Calculated properties

H<sub>2</sub>CdGeO<sub>4</sub> (Pm); GW (G0W0@PBE); computed minimum direct band gap 3.221 eV
CaF2 (Fm-3m), at 2.5 GPa; GW (G0W0@PBE); computed minimum direct band gap 11.21 eV [lab value: CaF2 (Fm-3m) at ambient pressure: smallest direct gap = 12.1 eV (far-UV reflectance)]
PtSnRb<sub>4</sub>Br<sub>12</sub> (P-3m1); optB86b-vdW; computed minimum direct band gap 1.280 eV
B<sub>4</sub>N<sub>3</sub>As (P-6m2); PBE+D3; computed minimum direct band gap 0.363 eV
AlB2N3 (Fmm2); hybrid DFT (HSE06); computed minimum direct band gap 3.680 eV
Sn<sub>2</sub>Ge<sub>2</sub>SSe<sub>3</sub> (Pm), at 1.5 GPa; TPSS; computed minimum direct band gap 0.685 eV
CdLiF<sub>3</sub> (Pm-3m); DFT-PBE; computed minimum direct band gap 1.870 eV
ScBiSTe<sub>2</sub> (R3m); GW (G0W0@PBE); computed minimum direct band gap 0.904 eV
PbSnSi<sub>6</sub> (R3m); PBE0; computed minimum direct band gap 0.602 eV
cubic perovskite SnPbO<sub>3</sub>, at 6 GPa; GW (G0W0@PBE); computed minimum direct band gap 3.914 eV [lab value: SnPbO3 (Fd-3m) at ambient pressure: band gap = 2.8 eV (powder, UV-vis diffuse reflectance)]
In<sub>2</sub>Ge<sub>2</sub>O<sub>7</sub> (Fd-3m); DFT-PBE; computed minimum direct band gap 1.158 eV [lab value: In2Ge2O7 (C2/m): band gap = 4.43 eV]
SnPbS<sub>2</sub>, sheet, strained +1.5% along both in-plane axes; DFT-PBEsol; computed minimum direct band gap 1.501 eV
Ga<sub>2</sub>InAlS<sub>6</sub> (R3), applied [0001]–[1-100] shear of +3.6%; HSE06@PBE; computed minimum direct band gap 2.066 eV
Al1 Ga1 In2 O6 (Cm, no. 8); HSE06@PBE; computed minimum direct band gap 3.929 eV
HgCd<sub>6</sub>Te<sub>7</sub> (R3m); DFT-PBE; computed minimum direct band gap 0.215 eV
zinc-blende GaN (F-43m); GW (G0W0@PBE); computed minimum direct band gap 2.422 eV [lab value: band gap = 3.3 eV (zincblende, 0 K, direct)]